Computed values

HSEsol predicts that a 2D form of SnGeS4 (+1% in-plane uniaxial strain perpendicular to the shortest lattice vector) has a calculated minimum direct band gap of 1.959 eV.
PBEsol gives CdZn4S5 (space group R3m) (biaxially strained by +2.4% in the (10-10) plane) a unit-cell edge length c of 48.72 Å, a ρ of 4.263 g/cm^3, an average nearest-neighbor distance ⟨d_NN⟩ of 2.360 Å, a shortest bond length from Zn to its first coordination sphere of 2.343 Å, a longest Zn–neighbour distance in the first coordination sphere of 2.370 Å and a lattice strain Δd/d_0 of the (10-10) planes of -2.089 %.
LDA predicts that NbMoN2 (space group P-3m1) has a mean atomic volume of 10.1 Å3/atom.
PBE+U gives Nb2VO6 (space group P42/mnm) a mean atomic volume of 12.1 Å3/atom.
LDA gives CdZn3O4 (space group Cm) (remark: doubtful: the gap is so narrow that the bands may be inverted) a conduction-band effective mass of 0.07 m0.
LDA predicts that ScInAl2N4 (space group I-4) has a lowest q = 0 optical phonon frequency ν_opt (minus sign if imaginary) of 188.1 cm⁻¹.
Experiment gives PbAs2S4 (Pnma) a = 7.89, b = 4.19, c = 19.62 Å (diffraction, on the paper's own axes). Experiment gives PbAs2S4 (sartorite, P21/c) a density of 5.05 g/cm³ (calculated from X-ray cell). PBE gives PbAs2S4 (space group Pnma) a lattice parameter a of 9.469 Å, a lattice constant b of 3.758 Å, a unit-cell edge length c of 18.53 Å, a ρ of 4.888 g/cm^3, an average nearest-neighbor distance ⟨d_NN⟩ of 2.426 Å and a shortest bond length from S to its first coordination sphere of 2.283 Å.
r2SCAN gives Cu2InAlO4 (space group P-3m1) (+2.4% [1-100] uniaxial strain) a mean atomic volume of 11.9 Å3/atom.
LDA predicts that HfZrO4 (space group P21/c) has a lattice parameter a of 5.769 Å, a lattice constant b of 4.798 Å, a unit-cell edge length c of 5.768 Å, a ρ of 7.513 g/cm^3, an average nearest-neighbor distance ⟨d_NN⟩ of 2.065 Å and a conventional-cell β of 112.5 degrees.
HSE06 predicts that a 2D form of CdO (biaxially strained in plane by +2.4%) has a VBM depth below vacuum of 5.11 eV.
Experimentally, CdSe (P63mc) has a volume of 28.05 Å³/atom (diffraction). PBE+D4 predicts that zinc-blende CdSe has a mean atomic volume of 28.9 Å3/atom.
PBEsol+D3(BJ) gives As2STe2 (space group R3m) (remark: doubtful: the gap is so narrow that the bands may be inverted) a m_h* (harmonic average over directions) of 0.042 m0.